Calculated properties

At the PET-OMat-S (machine-learned potential) level, Mo$_2$RuCo$_3$ (space group R$\bar{3}$m) shows an elastic constant C44 of 116.4 GPa, a Poisson's ratio (Hill average) of 0.284, a longitudinal speed of sound in a polycrystal of 6.188 km/s, a transverse speed of sound in a polycrystal of 3.400 km/s and an elastic Debye temperature of 483.1 K.

At the PET-MAD-S 1.6 (machine-learned potential) level, YScAl$_6$ (space group P4/mmm) shows an elastic constant C44 of 66.90 GPa, a Poisson's ratio (Hill average) of 0.181, a longitudinal speed of sound in a polycrystal of 6.817 km/s, a transverse speed of sound in a polycrystal of 4.256 km/s and an elastic Debye temperature of 530.6 K.

According to PET-OMat-S (machine-learned potential), RhBO$_3$ (space group R$\bar{3}$c) has an elastic constant C44 of 114.9 GPa, a Poisson's ratio (Hill average) of 0.272, a longitudinal speed of sound in a polycrystal of 7.736 km/s, a transverse speed of sound in a polycrystal of 4.332 km/s and an elastic Debye temperature of 684.7 K.

According to PET-OMat-S (machine-learned potential), AgBr$_3$ (space group R$\bar{3}$m) has an elastic constant C44 of 0.93 GPa and a Poisson's ratio (Hill average) of 0.428.

At the PET-OMat-S (machine-learned potential) level, MnFe$_5$In$_4$ (space group P4/mmm) shows an elastic constant C44 of 60.00 GPa and a Poisson's ratio (Hill average) of 0.338.

At the PET-OMAD-S (machine-learned potential) level, YLuP (space group P4/nmm) shows an elastic constant C44 of 54.70 GPa, a Poisson's ratio (Hill average) of 0.216, a longitudinal speed of sound in a polycrystal of 4.504 km/s, a transverse speed of sound in a polycrystal of 2.712 km/s and an elastic Debye temperature of 321.0 K.

At the MACE-MPA-0 (machine-learned potential) level, Mg$_3$IrO$_6$ (space group R$\bar{3}$) shows an elastic constant C44 of 48.69 GPa, a Poisson's ratio (Hill average) of 0.316, a longitudinal speed of sound in a polycrystal of 5.780 km/s, a transverse speed of sound in a polycrystal of 2.999 km/s and an elastic Debye temperature of 446.2 K.

At the MACE-MPA-0 (machine-learned potential) level, PtNi$_2$Si$_4$ (space group R$\bar{3}$m) shows an elastic constant C44 of 82.69 GPa, a Poisson's ratio (Hill average) of 0.338, a longitudinal speed of sound in a polycrystal of 5.864 km/s, a transverse speed of sound in a polycrystal of 2.902 km/s and an elastic Debye temperature of 403.0 K.

At the LDA level, TaP (space group I41md) shows an elastic constant C44 of 121.2 GPa, a Poisson's ratio (Hill average) of 0.267, a longitudinal speed of sound in a polycrystal of 5.841 km/s, a transverse speed of sound in a polycrystal of 3.292 km/s and an elastic Debye temperature of 440.4 K.

At the PET-OMat-S (machine-learned potential) level, chalcopyrite AgInTe$_2$ shows an elastic constant C44 of 17.67 GPa, a Poisson's ratio (Hill average) of 0.345, a longitudinal speed of sound in a polycrystal of 3.033 km/s, a transverse speed of sound in a polycrystal of 1.476 km/s and an elastic Debye temperature of 150.9 K. When AgInTe2 (I-42d) is measured, the longitudinal speed of sound is 3.159 km/s (diamond-like, ceramic, ultrasonic resonance interference), the transverse speed of sound is 1.5 km/s (at room temperature, by ultrasonic pulse-echo, on a polycrystal) and the Debye temperature is 155.9 K (extrapolated to 0 K).

According to MACE-MPA-0 (machine-learned potential), MoCo$_2$CuAl$_4$ (space group R$\bar{3}$m) has an elastic constant C44 of 57.18 GPa, a Poisson's ratio (Hill average) of 0.342, a longitudinal speed of sound in a polycrystal of 6.258 km/s, a transverse speed of sound in a polycrystal of 3.064 km/s and an elastic Debye temperature of 438.3 K.

According to SevenNet-0 (machine-learned potential), BaMgBi2 (space group I4/mmm) has an elastic constant C44 of 9.80 GPa, a Poisson's ratio (Hill average) of 0.282, a longitudinal speed of sound in a polycrystal of 2.343 km/s, a transverse speed of sound in a polycrystal of 1.291 km/s and an elastic Debye temperature of 130.2 K.